27R-silicon carbide, uniaxial strain ε = +1% along [0001] by GFN1-xTB (tight binding) -> mean atomic volume 11.4 Å³/atom [expt.: unstrained SiC (27-layer polytype, R3m): volume = 10.34 Å³/atom (diffraction)]
AgIn3As2S2 (P-4m2), at 3 GPa by LDA -> mean atomic volume 24.4 Å³/atom
lithium niobite (LiNbO$_{2}$), uniaxial strain ε = +1% along [11-20] by optPBE-vdW -> mean atomic volume 9.8 Å³/atom [expt.: unstrained LiNbO2 (P63/mmc): volume = 9.66 Å³/atom (diffraction)]
CaPdN (P42/mmc) by r2SCAN -> mean atomic volume 16.6 Å³/atom
monoclinic NbV$_{2}$Mo$_{3}$ (No. 12) by HSE06 -> mean atomic volume 14.9 Å³/atom
CaCrOSe (Pmn21) by SevenNet-l3i5 (machine-learned potential) (remark: doubtful: it relaxed to a cell whose proportions differ from the given one's by over 8%) -> mean atomic volume 21.4 Å³/atom
tetragonal RhPd$_{5}$ (No. 123), (100) biaxial strain, ε = -3% by TM -> mean atomic volume 14.2 Å³/atom
WRu3 (Pmmn) by PBEsol -> mean atomic volume 13.9 Å³/atom